Computed values

Q: What does HSE06 give for ScAlO3 (space group R3c)?
A: The theoretical smallest direct gap is 6.831 eV.

Q: What does r2SCAN give for Hf3Zr2N5 (space group Immm) (remark: doubtful: it includes the strain energy of another functional's geometry)?
A: The formation energy is -1.99 eV/atom.

Q: What does PBEsol give for W3MoS4Se4 (space group P3m1)?
A: The theoretical smallest direct gap is 1.026 eV.

Task: estimate the AM05 result for fluorite-type CoSi₂ (-4.5% biaxial strain parallel to (001)).
Answer: theoretical band gap 0.00 eV

Task: estimate the PBEsol result for tetragonal Bi₄Sb (space group #139).
Answer: theoretical band gap 0.00 eV

Task: estimate the PBE result for CuFeOS (space group P3m1) (on the lattice of CuFeOSe).
Answer: mean distance to the nearest neighbour 2.134 Å and mean distance from the S site to its 4 nearest neighbours 2.275 Å

Q: What does revPBE give for Mg3Cd2O5 (space group I4/mmm)?
A: The theoretical band gap is 1.00 eV.

Task: estimate the PBE result for GeBi2S2Te2 (space group I-4m2) (at 4 GPa).
Answer: volume 26.6 Å³/atom

Q: What does PBE+D3 give for hexagonal AlB₃N₄ (space group #187)?
A: The volume is 11.1 Å³/atom.

Q: What does AM05 give for NiAs-type ScTe (+1% biaxial strain parallel to (0001))?
A: The density of states within about 0.2 eV of the Fermi level is 0.756 states/eV per atom, the energy relative to the unstrained cell is 1.098 meV/atom and the mean in-plane stress, positive in tension is 0.649 GPa.

Q: What does LDA give for monoclinic Li₂TeO₃ (space group #9) (remark: without LO-TO splitting)?
A: The highest zone-center phonon is 715 cm-1.

Task: estimate the PET-OMAD-S (machine-learned potential) result for an isolated sheet of MoS₂ (biaxially strained in plane by -1.6%) (remark: without LO-TO splitting).
Answer: highest zone-center phonon 469 cm-1

Task: estimate the r2SCAN+D3(BJ) result for rhombohedral TiMg₂SiO₆ (space group #146).
Answer: volume 9.4 Å³/atom

Task: estimate the PBEsol result for trigonal Al₂Cr₃TiC₂ (space group #156) (shear strain of +2.25% between the [11̄00] and [112̄0] directions).
Answer: density of states within about 0.2 eV of the Fermi level 0.600 states/eV per atom, energy relative to the unstrained cell 2.513 meV/atom and shear stress 3.119 GPa

Q: What does r2SCAN give for Pb2ZrTiO6 (space group Imm2) (+0.75% shear strain between [001] and [010])?
A: The theoretical smallest direct gap is 3.185 eV.

Q: What does PBEsol give for trigonal ordered Ta₀.₅Nb₀.₅N (space group #164)?
A: The density of states within about 0.2 eV of the Fermi level is 0.210 states/eV per atom.

Task: estimate the PBEsol result for monoclinic ZrHfN₂O (space group #8) (biaxially strained by +4.5% in the (010) plane, cell otherwise fixed).
Answer: hole mass (harmonic mean over directions) 1.063 m_e, energy relative to the unstrained cell 72.43 meV/atom and mean in-plane stress, positive in tension 19.96 GPa

Q: What does r2SCAN give for SrAl4 (space group I4/mmm)?
A: The density of states within about 0.2 eV of the Fermi level is 0.228 states/eV per atom.

Task: estimate the LDA result for rock-salt LiCl (space group Fm-3m) (at 3 GPa).
Answer: volume 14.3 Å³/atom
Experiment gives LiCl (Fm-3m) at ambient pressure a volume of 17.00 Å³/atom (diffraction).

Task: estimate the LDA result for hexagonal InTe (space group #194).
Answer: bulk modulus 36 GPa
Experimentally, InTe (I4/mcm) has a bulk modulus of 28.7 GPa (high-pressure diffraction).

Q: What does PET-OMat-S (machine-learned potential) give for TmFe2In (space group Fm-3m)?
A: The volume is 17.2 Å³/atom.

Task: estimate the MACE-MPA-0 (machine-learned potential) result for monoclinic ordered Mg₀.₅Cd₀.₂₅Zn₀.₂₅O (space group #6) (+0.8% biaxial strain parallel to (001)).
Answer: volume 13.4 Å³/atom

Q: What does PW91+SOC give for an isolated sheet of Zn₂PCl (remark: doubtful)?
A: The electron affinity is 4.10 eV.

Task: estimate the PBEsol result for NiAs-type NiSb.
Answer: density of states within about 0.2 eV of the Fermi level 0.523 states/eV per atom and mean Fermi velocity 6.562 10⁵ m/s

Task: estimate the PBEsol result for cubic HgMoTa₂ (space group #225) (at 8 GPa).
Answer: volume 16.9 Å³/atom

Task: estimate the PBE+D3(BJ) result for orthorhombic ordered Mo₀.₇₅W₀.₂₅S₂ (space group #25) (+0.8% biaxial strain parallel to (010)).
Answer: hole mass (harmonic mean over directions) 0.669 m_e, energy relative to the unstrained cell 1.784 meV/atom and mean in-plane stress, positive in tension 2.239 GPa

Task: estimate the PET-OMAD-S (machine-learned potential) result for trigonal Al₃In₃N₅P (space group #156).
Answer: bulk modulus 133 GPa

Q: What does r2SCAN give for cubic perovskite HfPbO₃ (Pmmm initial structure) (remark: doubtful: it includes the strain energy of another functional's geometry)?
A: The formation energy is -2.71 eV/atom.

Q: What does PBEsol give for monoclinic Ga₄Sb₃Bi (space group #8) (46% unlike-species pairs, Cm ordering)?
A: The energy relative to the Pm order is 0.023 meV/atom.

Task: estimate the PBEsol result for monoclinic CuVCl₂F (space group #12) (at 4.5 GPa) (remark: doubtful: it relaxed to a cell whose proportions differ from the given one's by over 8%).
Answer: volume 15.7 Å³/atom

Q: What does PBEsol give for orthorhombic InS (space group Pnnm)?
A: The volume is 23.1 Å³/atom.
Experimentally, it has a volume of 23.29 Å³/atom (diffraction).

Q: What does PBEsol give for HfSiGe2 (space group R3m)?
A: The formation energy is 0.35 eV/atom.